Within DFT-PBE, K₂BiSbO₆ in R3, rhombohedral is found to have a mean electronic relative permittivity of 3.769 and a long-wavelength refractive index (mean over directions) of 1.941. Within DFT-PBEsol, GaAl₃PSb₂As in Pm, monoclinic (remark: doubtful) is found to have a mean electronic relative permittivity of 11.73 and a long-wavelength refractive index (mean over directions) of 3.425. Sr2HfPbO6 in P4/mmm was studied in DFT-PBEsol, where its mean electronic relative permittivity equals 4.820. K₂AuSb in Cmcm, orthorhombic was studied in DFT-PBE (remark: doubtful), where its mean electronic relative permittivity equals 7.716 and its long-wavelength refractive index (mean over directions) equals 2.778. Na2Li2AgCl3Br2 in Imm2 was studied in DFT-r2SCAN, where its mean electronic relative permittivity equals 3.086 and its long-wavelength refractive index (mean over directions) equals 1.757. KAgSb2S4 in C2 was studied in DFT-r2SCAN (remark: doubtful), where its mean electronic relative permittivity equals 6.704 and its long-wavelength refractive index (mean over directions) equals 2.589. AlGa₃P₃As in Cm, monoclinic was studied in DFT-PBEsol, where its mean electronic relative permittivity equals 10.56 and its long-wavelength refractive index (mean over directions) equals 3.249. When Pb0.5Sr0.5TiO3 (alloy) is measured, the refractive index is 2.27 (film, at 532 nm). Within DFT-PBE, SrPbTi₂O₆ in Fm-3m, cubic is found to have a mean electronic relative permittivity of 7.437, a long-wavelength refractive index (mean over directions) of 2.727 and a birefringence (extraordinary less ordinary index) of 0.000. Within DFT-PBE, ordered ZnSe₀.₂₅S₀.₇₅ in P-43m, cubic is found to have a mean electronic relative permittivity of 6.251, a long-wavelength refractive index (mean over directions) of 2.500 and a birefringence (extraordinary less ordinary index) of 0.000. Within r²SCAN+D3(BJ)-ATM, Ti₂SiGeO₈ in Immm, orthorhombic is found to have a mean electronic relative permittivity of 5.263 and a long-wavelength refractive index (mean over directions) of 2.294. Within DFT-r2SCAN, ordered Sc₀.₅In₀.₅N in R3m, rhombohedral is found to have a mean electronic relative permittivity of 6.428 and a long-wavelength refractive index (mean over directions) of 2.535. Li₄Zn₄As₃P in P-43m, cubic was studied in DFT-PBE (remark: doubtful), where its mean electronic relative permittivity equals 12.23 and its long-wavelength refractive index (mean over directions) equals 3.498. Within DFT-PBEsol, HfZrGe₂O₈ in P2, monoclinic is found to have a mean electronic relative permittivity of 4.298 and a long-wavelength refractive index (mean over directions) of 2.073. KTlO in C2/m, monoclinic was studied in DFT-r2SCAN, where its mean electronic relative permittivity equals 4.619 and its long-wavelength refractive index (mean over directions) equals 2.149. Within DFT-PBE, CdMgZn2Se4 in P-42m (remark: doubtful) is found to have a mean electronic relative permittivity of 6.666 and a long-wavelength refractive index (mean over directions) of 2.582. In the lab, Al0.5Ga0.5N (alloy, P63mc) shows an electronic permittivity of 4.4 (film, in the basal plane, infrared ellipsometry). GaAlN2 in P3m1 was studied in DFT-PBEsol, where its mean electronic relative permittivity equals 5.171, its long-wavelength refractive index (mean over directions) equals 2.274 and its birefringence (extraordinary less ordinary index) equals 0.037. Experimentally, Ba0.5Sr0.5TiO3 (alloy, Pm-3m) has an electronic permittivity of 5.48 (298 K, square of refractive index, film deposited at 50% OMR, refractive index squared) and a refractive index of 2.37 (film, at 600 nm, 298 K). Within DFT-PBE, BST 50/50 in R3m, rhombohedral is found to have a mean electronic relative permittivity of 5.700, a long-wavelength refractive index (mean over directions) of 2.387 and a birefringence (extraordinary less ordinary index) of -0.108. Within DFT-PBE, Ba₃Zr₂TiO₉ in P-3m1, trigonal is found to have a mean electronic relative permittivity of 5.359, a long-wavelength refractive index (mean over directions) of 2.315 and a birefringence (extraordinary less ordinary index) of -0.003. Sn₂SiGeO₈ in Pmmm, orthorhombic was studied in DFT-PBEsol (remark: doubtful), where its mean electronic relative permittivity equals 4.426 and its long-wavelength refractive index (mean over directions) equals 2.104. Within DFT-PBE, Li₈Ge₂SO₇ in Pm, monoclinic is found to have a mean electronic relative permittivity of 3.219 and a long-wavelength refractive index (mean over directions) of 1.794. In the lab, LiCl (Fm-3m) shows an electronic permittivity of 2.7 (table mostly at 300 K) and a refractive index of 1.662 (at 589 nm, 298 K). rock-salt lithium chloride in Fm-3m, cubic was studied in DFT-PBE, where its mean electronic relative permittivity equals 2.958, its long-wavelength refractive index (mean over directions) equals 1.720 and its birefringence (extraordinary less ordinary index) equals 0.000. Pb₂SnGeCl₈ in Pm, monoclinic was studied in DFT-PBE, where its mean electronic relative permittivity equals 4.079 and its long-wavelength refractive index (mean over directions) equals 2.020. In the lab, Lu2O3 (C, Ia-3) shows a refractive index of 1.927 (at 589 nm). In the lab, Lu2O3 (Ia-3) shows an electronic permittivity of 4. Within DFT-r2SCAN, lutetium(III) oxide in R-3c, rhombohedral is found to have a mean electronic relative permittivity of 3.977, a long-wavelength refractive index (mean over directions) of 1.994 and a birefringence (extraordinary less ordinary index) of -0.057. Within DFT-PBEsol, InGaAl₄N₆ in Cm, monoclinic is found to have a mean electronic relative permittivity of 5.239 and a long-wavelength refractive index (mean over directions) of 2.289.